DFT results

With r²SCAN+rVV10, we obtain for ZnIn2Te4 (I-4) (remark: without LO-TO splitting) a highest phonon wavenumber at q = 0 (without LO–TO splitting) of 182 cm-1. In experiments on it, the highest zone-centre phonon is 171 cm⁻¹ (far-infrared reflectivity).
Calculations on CrB-type GaPr with r²SCAN, for the best-conducting or the mean polarisation (remark: above a zero of ε1 at 0.71 eV that is too damped to count) yield an energy ħω_pl of the lowest plasma resonance (highest-conductivity or mean polarisation) of 12.66 eV.
Calculations on Cd2GeO4 (Imma, No. 74) with hybrid DFT (HSE06) yield a lattice thermal conductivity along the most conductive direction at 300 K from the Boltzmann transport equation with HSE06 of 6.51 W/m·K.
Calculations on HgIn2S4 (Fd-3m, No. 227) with Boltzmann equation in r²SCAN+rVV10 yield a coherence fraction κC/(κP + κC) at 300 K from r2SCAN BTE calculations of 16.34 %, a max/min LTC anisotropy at 300 K (DFT-r2SCAN + BTE) of 1.00, a smallest eigenvalue of the κL tensor at 300 K (r2SCAN-BTE) of 1.70 W/m·K, an average relative linewidth ⟨Γ/ω⟩ at 300 K from the r2SCAN phonon Boltzmann equation of 3.68 % and an average κL at 300 K (BTE, r2SCAN) of 1.70 W/m·K.
With PBEsol, with HSE06's band energies, we obtain for As4BeSi2Zn (I-4, No. 82) an acoustic phonon contribution to electron resistivity (to the nearest 5%) of 20 %, an electron momentum scattering time of 87 fs, a best-axis electron mobility from a full-matrix-element calculation of 440 cm²/Vs, a magnitude of the Seebeck coefficient at an electron concentration of 10¹⁸ cm⁻³ in that model of 440 μV/K, a m*_DOS (electrons, HSE06 bands) of 1.00 m0 and a basal-plane electron mobility (tetragonal, trigonal or hexagonal crystal) of 440 cm²/Vs.
With hybrid DFT (HSE06), we obtain for As2Ge3P (C2/m, No. 12) a computed minimum direct band gap of 1.74 eV, a density ρ of 4.36 g/cc and an energy relative to competing phases of 2 meV/atom.
With r²SCAN, from the Fermi surface, we obtain for Ti5Nb3 (P4/mmm) a mean plasma energy ħω_p of 3.20 eV.
Calculations on PtSnS (P213) with DFT (r2SCAN) yield a formation energy of -0.66 eV atom⁻¹.
Calculations on rock-salt HfC (Fm-3m) with DFT (r2SCAN) yield a net magnetic moment μ of 0.00 μB per atom.
With r²SCAN+rVV10, we obtain for LaO4Ta (Pbcm, No. 57) a computed bandgap of 3.17 eV.
With phonons alone in r²SCAN, at 300 K, we obtain for ZrSi2-type Ge2Lu a r2SCAN electron mean free path at 300 K of 5.7 nm.
Calculations on fcc Ca (Fm-3m) with DFT (PBEsol) yield a ρel-ph (T = 300 K, lowest-resistivity direction) of 10.67 micro-ohm cm, a resistivity anisotropy ρ_max/ρ_min of 1.00, an electron-phonon resistivity at 77 K in the Ziman approximation of 2.07 micro-ohm cm, a relative temperature coefficient of the electron-phonon resistivity, d(ln ρ)/dT, at 300 K of 0.348 % per K, a Drude scattering time τ at 300 K of 27.2 fs and a ħω_p (PBEsol) of 4.11 eV.